PbSiC₂ (P3m1), biaxially strained by -1.5% in the (10-10) plane | PBE (remark: doubtful) | mean electronic relative permittivity: 10.50
orthorhombic LaLuO₃, at p = 4 GPa | PBEsol | density: 8.552 g/cm³ | mean distance to the nearest neighbour: 2.212 Å | shortest distance from Lu to another atom: 2.175 Å
Ba2ScTaO6 (Amm2), -0.5% uniaxial strain along [010] | PET-MAD-S 1.6 (machine-learned potential) | volume: 14.0 Å³ per atom
W2MoPd3Si3 (I4mm) | PET-MAD-S 1.6 (machine-learned potential) (remark: doubtful: it relaxed to a cell whose proportions differ from the given one's by over 8%) | lowest optical phonon at the zone centre (negative if imaginary): 62.80 cm⁻¹
Ga₂B₃P₅ (Imm2), +1.2% uniaxial strain parallel to [001] | r²SCAN | mean electron mass: 0.33 electron masses
ordered Ge₀.₅Si₀.₅O₂ (P2₁), -1.5% uniaxial strain parallel to [100] | PBEsol | lattice constant a: 4.924 Å | lattice constant b: 5.039 Å | lattice constant c: 7.039 Å | density: 3.132 g/cm³ | mean distance to the nearest neighbour: 1.666 Å | shortest distance from O to its first shell of neighbours: 1.619 Å
Pt₂Zn₃ (P6₃/mmc) | PBEsol | volume: 16.8 Å³ per atom
FePt₂Ni₉ (P4/mmm), biaxially strained by +3% in the (110) plane | LAK | net moment: 0.92 μB per atom
Na2HgSn (F-43m) | AM05 | density of states within about 0.2 eV of the Fermi level: 0.166 states/eV per atom | mean Fermi velocity: 7.832 10⁵ m/s
zinc-blende FeN (F-43m) | PBE | lattice constant a: 4.234 Å | density: 6.115 g/cm³ | mean distance to the nearest neighbour: 1.833 Å | shortest distance from Fe to its first shell of neighbours: 1.833 Å | longest distance from Fe to its first shell of neighbours: 1.833 Å [expt.: a = 4.307 Å (zincblende)]
NiAs-type PtSb (P63/mmc) | PET-OMat-S (machine-learned potential) | volume: 21.4 Å³ per atom [expt.: volume = 20.20 Å³/atom (diffraction)]
TiSn₃S₈ (Pm), biaxially strained by +1.6% in the (001) plane | r2SCAN+rVV10 | calculated band gap: 0.00 eV
MnFeNi₂ (Pmmm), biaxially strained by -1% in the (001) plane | PBEsol | net moment: 0.00 μB per atom
ScB₂Sb₃ (P-6m2), constrained to the AlB₂Sb₃ lattice | PBE+D3(BJ) | density of states within about 0.4 eV of the Fermi level: 0.498 states/eV per atom
AuInSTe (R3m), at 1.5 GPa | PBE (remark: doubtful: the average over energy may be far from the value at the Fermi level itself, and can even change the other way) | density of states within about 0.2 eV of the Fermi level: 0.082 states/eV per atom
GeO₂ (C222₁) | r²SCAN | calculated band gap: 4.16 eV [expt.: GeO2 (rutile, P42/mnm): band gap = 4.68 eV]